DFT results

quartz-type GaO4P / evGW0 / theoretical bandgap energy 8.7 eV; vs lab value: band gap 7.1 eV
ordered AlSb0.5P0.5 [I-42d], (110)-oriented surface / r²SCAN / ionization potential 5.5 eV
AsS3Y4 [I4/mmm] / r²SCAN / shear modulus of elasticity 54 GPa / E-modulus 135 GPa
Sc5Te2 [Cmcm] / r²SCAN (remark: the magnetic order is undecided) / largest site-resolved magnetic moment 0.47 μ_B / spontaneous magnetization 0.08 T / spin polarization ratio at the Fermi energy (absolute value) 5 % / E(lowest non-FM order) − E(FM) 0.0 meV per magnetic atom
ZnBeTe2 [I-42d] / r2SCAN+rVV10 / V/N 25 Å3/atom
Y4Ni3Al [Pmm2], compare: elements / GGA-PBEsol / V0 (PBEsol) 20.49 Å3/atom / E_form at the PBEsol level -0.395 eV per atom
Au2La4O [I4/mmm] / r²SCAN / largest site-resolved magnetic moment 0.02 μ_B / spontaneous magnetization 0.01 T / spin polarization ratio at the Fermi energy (absolute value) 8 %
Mg4N4Ti [P-1] / r²SCAN / total magnetic moment per atom 0.0 Bohr magnetons per atom
As2Be2Ca [P-3m1] / HSE06 / theoretical smallest direct band-gap energy Eg,dir 2.10 eV
PtIn2 [Fm-3m], compare: mixture / RPBE / V0 (RPBE) 23.28 Å3/atom / energy of formation E_f at the RPBE level -0.465 eV per atom; vs lab value: volume 21.48 Å³/atom (diffraction)
AsSY2 [R-3m] / the RPA on formation and cohesion (on r2SCAN's orbitals) (remark: from grey As) / formation energy from exact exchange plus RPA correlation (EXX+RPA) -2.03 eV per atom
BrSbTe [Pnma] / G0W0 with spin-orbit coupling / theoretical bandgap energy 1.5 eV
Tl2S3 [Cmc21] / r2SCAN+rVV10 / formation energy from the elements -0.3 eV per atom
SSb3Sc5 [P63/mcm] / r²SCAN / V/N 21 Å3/atom
geikielite (MgTiO3) [R-3] / r²SCAN / D_calc 3.90 g/cm³ / decomposition energy ΔEd (compound minus competing phases) -20 meV per atom / cohesive energy per atom 6.22 eV per atom; vs lab value: density 3.91 g/cm³ (298 K)
Gd6NiTe2 [P-62m] / r²SCAN / D_calc 8.44 g/cm³ / decomposition energy ΔEd (compound minus competing phases) -2 meV per atom / cohesive energy per atom 4.50 eV per atom / density of states at the Fermi level 0.67 per eV per atom